First-principles data

According to PET-OMat-S (machine-learned potential), Ga2AlNAs2 (Cm) has a bulk elastic modulus of 81 GPa.

At the DFT (PBE) level, a two-dimensional structure of TiSSe shows an electron work function of 5.45 eV.

At the DFT (PBE) level, a two-dimensional structure of LaLuGeI2 (isotropic in-plane strain of +1.2%) (remark: doubtful) shows an E_vac − E_VBM of 4.58 eV.

As measured, CuCl (zincblende, F-43m) has a band gap of 3.43 eV (4.2 K, direct). According to GW (G0W0 from PBE), wurtzite CuCl (P63mc) has a theoretical lowest direct band-gap energy E_dir of 1.673 eV.

Experiment gives CaF2 (Fm-3m) a bulk modulus of 82 GPa (fluorite, Brillouin scattering). According to DFT-LDA, calcium fluoride (CaF2) (Fm-3m) has a bulk elastic modulus of 102 GPa.

According to rev-vdW-DF2, a two-dimensional structure of Ge2SSe has an E_vac − E_VBM of 4.75 eV.

At the PET-OMAD-S (machine-learned potential) level, Ti5HfCN5 (P3m1) shows a G_VRH of 165.1 GPa, a VRH-averaged elastic modulus E of 407.9 GPa, a C11 of 465.6 GPa, a C12 of 134.9 GPa, a C13 of 171.6 GPa and a C33 of 428.6 GPa.

At the rVV10 level, Fe2CoNi (Fm-3m) shows a N(E) within ~0.2 eV of EF of 1.502 states/eV per atom, a mean carrier speed at the Fermi energy of 1.923 10⁵ m/s, a spin polarization around the Fermi energy of -80.51 % and a maximum atom-resolved spin moment of 2.650 μ_B.